Simulation summary

Q: What does MACE-MPA-0 (machine-learned potential) give for Ni4La2AsPN2 (Amm2)?
A: The volume is 14.1 Å³/atom.

Task: estimate the r2SCAN result for MgCd3TeSe3 (R3m).
Answer: volume 29.8 Å³/atom

Task: estimate the PBEsol result for Ni5Cu2 (C2/m).
Answer: volume 10.6 Å³/atom

Q: What does SevenNet-l3i5 (machine-learned potential) give for pyrochlore Sc2Si2O7 (Fd-3m)?
A: The volume is 9.4 Å³/atom.
As measured, Sc2Si2O7 (C2/m) has a volume of 11.47 Å³/atom (diffraction).

Task: estimate the r2SCAN+SOC result for CdSn2TeS2 (Cmcm).
Answer: volume 26.7 Å³/atom

Q: What does r2SCAN+D3(BJ)-ATM give for ZnSr2PAs (Cmc21)?
A: The volume is 25.8 Å³/atom.

Q: What does PBEsol give for Co6Ga2Al4ZnIn (C2/m)?
A: The volume is 13.2 Å³/atom.

Q: What does MACE-MPA-0 (machine-learned potential) give for TiMoTa4Nb6 (Imm2)?
A: The volume is 17.8 Å³/atom.

Task: estimate the PET-OMAD-S (machine-learned potential) result for MgTaRu2 (Fm-3m).
Answer: volume 14.8 Å³/atom

Q: What does r2SCAN give for Au9MnHf2 (P4/mmm)?
A: The volume is 18.1 Å³/atom.

Task: estimate the MACE-MPA-0+D3(BJ) (machine-learned potential) result for Cd3SeTe2 (Cc).
Answer: volume 32.8 Å³/atom

Task: estimate the PBEsol result for ZnCaPbS3 (Cmcm).
Answer: volume 22.5 Å³/atom